Formula; Symmetry; Case; experiment; Method; Remark; Result
Zr2FeZn; P4/mmm; -; -; DFT-r2SCAN; -; cell volume per atom 17.6 Å^3/atom
Ta4MoWFe2; P4/mmm, no. 123; 2/2 SL; -; DFT-r2SCAN; doubtful; E_form -0.07 eV per atom
Mo2CoCu; Pmm2; -; -; DFT-PBEsol; -; cell volume per atom 12.9 Å^3/atom
In2SeS; P2/m; 1 + 1 superlattice; -; DFT-HSE06; -; calculated bandgap 1.83 eV
Hf2RuRh; P4/mmm, no. 123; 1/1 SL; -; DFT-PBEsol; -; Debye temperature from elastic constants 286.0 K
CoPtCu; C2/m; -; -; DFT-r2SCAN; -; magnetic moment 0.71 μB/atom
Mn4FeCoGe2; P-4m2, no. 115; 2/2 SL; -; DFT-PBEsol; doubtful; cell volume per atom 11.2 Å^3/atom
MoFeIr2; P4/mmm, no. 123; -; -; optPBE-vdW; -; E_form -0.20 eV per atom
HfBiTe; -; sheet; -; HSE06+D3(BJ); -; calculated bandgap 0.00 eV
YRhIn2; Cmcm, no. 63; -; -; PET-OMat-S (machine-learned potential); -; Debye temperature from elastic constants 225.8 K
BaSrNi2Zn2Si2Ge2; P2, no. 3; 2/2 SL; -; DFT-r2SCAN; -; near-Fermi-level density of states (DOS, window half-width ≈ 0.4 eV) 0.471 states/eV per atom
Mg2Pd3Au3; Pmm2, no. 25; 1/1 SL; -; DFT-r2SCAN; -; cell volume per atom 16.3 Å^3/atom
KNbO3; Pm-3m; -; KNbO3 (orthorhombic perovskite, Amm2): formation enthalpy = -1336 kJ/mol (powder, 298 K, oxide melt solution calorimetry with thermochemical cycle); SevenNet-0 (machine-learned potential); -; E_form -2.47 eV per atom
D019 WIr3; -; -; -; WC; -; calculated bandgap 0.00 eV
TiCoSi; Pnma, no. 62; -; -; optPBE-vdW; -; near-Fermi-level density of states (DOS, window half-width ≈ 0.4 eV) 0.771 states/eV per atom
B2 PdAl; -; -; PdAl (phase not stated): formation enthalpy = -180 kJ/mol; DFT-HSE06; -; E_form -1.05 eV per atom
Sc4CuAuZnAl; R-3m, no. 166; 2/2 SL; -; DFT-r2SCAN; -; cell volume per atom 18.7 Å^3/atom
tin(IV) sulfide; Fd-3m, no. 227; -; SnS2 (hexagonal, P-3m1): band gap = 2.3 eV; DFT-HSE06; -; calculated bandgap 2.08 eV
CuHg2BS4; I-4, no. 82; -; -; DFT-PBEsol; doubtful: the gap is so narrow that the bands may be inverted; reciprocal of the direction-averaged inverse hole effective mass 0.165 m_e
ScGaInAlN4; Pm, no. 6; 1/1 SL; -; DD-r²SCANH; -; "reflectivity R(λ = 589 nm) 15.80 %; n(589 nm) 2.319; extinction coefficient at 589 nm 0.000; n(193 nm) 3.007; extinction coefficient at 193 nm 1.261"
La2Pd4Sb2AsP; P21/m, no. 11; 2/2 SL; -; DFT-r2SCAN; -; "avg. distance from P to its 4 NNs 2.446 Å; avg. distance from As to its 4 NNs 2.532 Å"
GdLuCu2Si2; P-3m1, no. 164; 1/1 SL; -; DFT-PBEsol; -; "near-Fermi-level density of states (DOS, window half-width ≈ 0.4 eV) 0.430 states/eV per atom; spin polarization around the Fermi energy 3.64 %; maximum spin magnetic moment on a single atom 6.819 μ_B"
CuPN2; I-42d, no. 122; -; -; DFT (LDA); -; cell volume per atom 9.3 Å^3/atom
ZrSnGe2O8; Cmmm, no. 65; 2/2 SL; -; MACE-MPA-0 (machine-learned potential); -; E_form -2.15 eV per atom